Within r2SCAN, cubic MgHf<sub>3</sub>N<sub>4</sub> in Pm-3m, no. 221 is found to have a theoretical density of 11.33 g/cm³, an energy relative to competing phases of -18 meV/atom, a cohesive energy (E<sub>coh</sub>) of 6.82 eV/atom and a DOS at the Fermi level of 0.14 per eV per atom.
Within r2SCAN, rhombohedral TiNb<sub>3</sub>O<sub>6</sub> in R-3, no. 148 is found to have a volume per atom of 13.1 A^3/atom.
The (110) surface of MgSnP2 in I-42d was studied in the study of adsorption in HSE06+D4 (starting from r²SCAN+rVV10's structures), where its HSE06-D4 adsorption energy of CO equals -0.76 eV.
the tetragonal ScMo<sub>2</sub>O<sub>6</sub>(110) surface in P4<sub>2</sub>/mnm, no. 136 was studied in r2SCAN, where its E<sub>vac</sub> − E<sub>F</sub> equals 4.62 eV.
Within r²SCAN+rVV10, ZnSbO2Cl in P21/m is found to have a conduction-band effective mass of 0.67 m0.
YCu in Pm-3m was studied in r2SCAN, where its formation energy per atom equals -0.22 eV/atom. Experimentally, it has a formation enthalpy of -39 kJ/mol, or -0.2 eV/atom.
orthorhombic ZrP<sub>2</sub> in Pnma, no. 62 was studied in r²SCAN+rVV10, where its magnetic moment equals 0.00 μB per atom.
hexagonal Zr<sub>5</sub>Pb<sub>3</sub>As in P6<sub>3</sub>/mcm, no. 193 was studied in r2SCAN, where its incompressibility equals 109 GPa.
The (211) surface of B2 ScIr in Pm-3m was studied in r2SCAN, where its E<sub>vac</sub> − E<sub>F</sub> equals 3.49 eV.
Within PBE0, triclinic AgHf<sub>7</sub>O<sub>16</sub> in P1, no. 1 is found to have a computed E<sub>g</sub> of 2.98 eV.
Within r2SCAN, the rhombohedral Zr<sub>2</sub>Ti<sub>3</sub>Os(0001) surface in R-3m, no. 166 is found to have an E<sub>surf</sub> of 2.23 J/m².
MgAl5O7N in R3m was studied in r2SCAN, where its theoretical density equals 3.65 g/cm³, its energy relative to competing phases equals 31 meV/atom and its cohesive energy (E<sub>coh</sub>) equals 6.18 eV/atom.
tetragonal La<sub>3</sub>Rh<sub>2</sub>B<sub>2</sub>N<sub>3</sub> in I4/mmm, no. 139 was studied in r2SCAN, where its magnetic moment equals 0.00 μB per atom.
Within r2SCAN, cubic Mn<sub>2</sub>RuSi in F-43m, no. 216 is found to have a maximum local magnetic moment of 3.38 μ_B, a net magnetization of 0.00 T, an absolute value of the spin polarization at E<sub>F</sub> of 0.00 % and a ferromagnetic stabilization energy relative to the lowest competing magnetic order of -168 meV per magnetic atom.
Within r2SCAN, cubic MgPt<sub>2</sub>Al in Fm-3m, no. 225 is found to have a volume per atom of 14.8 A^3/atom.
cubic antiperovskite K<sub>3</sub>OBr was studied in the study of doping limits (r²SCAN+rVV10, against HSE06's band edges), where its p-type doping limit above the VBM equals -0.07 eV.